PbSb2S4 in R-3m, No. 166
functional: HSE06
calculated least direct gap: 0.87 eV
experiment: PbSb2S4 (zinkenite, F5_6 orthorhombic, Pnma): band gap 1.38 eV (77 K, photoconductivity spectra)

CsTiBO4 in Imm2
functional: HSE06
calculated least direct gap: 5.00 eV

Sc2CrO6 in C222
functional: r²SCAN
calculated least direct gap: 1.78 eV

iodyl fluoride in P212121, No. 19
functional: r2SCAN+rVV10
calculated least direct gap: 3.53 eV

rubidium hydrogen selenide in R3m, No. 160
functional: r2SCAN+rVV10
calculated least direct gap: 3.10 eV

AuAsTe in Pca21
functional: HSE06
calculated least direct gap: 0.92 eV

ordered PbTe0.75S0.25 in Pm-3m, No. 221
functional: HSE06
calculated least direct gap: 0.34 eV

indium fluoride in R-3c, No. 167
functional: HSE06
calculated least direct gap: 6.47 eV
experiment: band gap 8.2 eV

magnesium niobate in Pbcn, No. 60
functional: HSE06
calculated least direct gap: 5.30 eV
density: 5.00 g/cm³
energy above competing phases: -43 meV/atom
experiment: optical gap 4.2 eV (single crystal, 15 K, optical absorption edge), density 4.99 g/cm³ (magnocolumbite)

Ra2P2Se6 in P21/c, No. 14
functional: HSE06
calculated least direct gap: 3.16 eV
calculated band gap with spin-orbit coupling: 2.94 eV

coesite (SiO2) in C2/c
functional: r²SCAN
calculated least direct gap: 6.72 eV
experiment: SiO2 (P42/mnm): optical gap 8.75 eV (single crystal, 290 K, optical absorption threshold)

LiNbRhGa in F-43m, No. 216
functional: HSE06
calculated least direct gap: 1.51 eV

ordered BaBr0.5Cl1.5 in Pn-3m, No. 224
functional: HSE06
calculated least direct gap: 6.50 eV

RbHI2 in I4/mcm, No. 140
functional: HSE06
calculated least direct gap: 4.84 eV

Tl3YF6 in Fm-3m, No. 225
functional: HSE06
calculated least direct gap: 4.24 eV
density: 6.08 g/cm³
energy above competing phases: 74 meV/atom

Hf2TiSiO8 in I-4m2, No. 119
functional: HSE06
calculated least direct gap: 5.55 eV

Pb2Sb2Te5 in P-3m1, No. 164
functional: HSE06
calculated least direct gap: 0.69 eV

RbY2CuS4 in Cmcm
functional: HSE06
calculated least direct gap: 2.08 eV

LaBi3O4S2 in Pc, No. 7
functional: HSE06
calculated least direct gap: 3.03 eV

lead magnesium tungstate in Pmn21, No. 31
functional: HSE06
calculated least direct gap: 3.48 eV

Ga2B3N3Te2 in P3, No. 143
functional: HSE06+D3
calculated least direct gap: 1.31 eV
density: 4.03 g/cm³
energy above competing phases: 132 meV/atom

TiGeO3 in R-3, No. 148
functional: HSE06
calculated least direct gap: 2.46 eV

TaSbBrF7 in P1, No. 1
functional: HSE06
calculated least direct gap: 5.03 eV

NiGeS in P213
functional: HSE06
calculated least direct gap: 0.62 eV

CuZnAsSe4 in I-4, No. 82
functional: r²SCAN
calculated least direct gap: 0.64 eV

RaInPbH in Pmn21, No. 31
functional: HSE06
calculated least direct gap: 0.31 eV

Cs2AgRhCl6 in Fm-3m, No. 225
functional: HSE06
calculated least direct gap: 2.28 eV

BaTi2SnO6 in R3m
functional: HSE06
calculated least direct gap: 2.83 eV

LiCa4N2F3 in C2/m
functional: HSE06
calculated least direct gap: 3.31 eV

BaMg2F6 in Fm-3m, No. 225
functional: HSE06
calculated least direct gap: 9.59 eV
density: 3.94 g/cm³
energy above competing phases: 27 meV/atom

CuAlGeSiAs4 in I-4, No. 82
functional: HSE06
calculated least direct gap: 1.50 eV

K3AlSb2O6 in P-3m1, No. 164
functional: r²SCAN
calculated least direct gap: 3.35 eV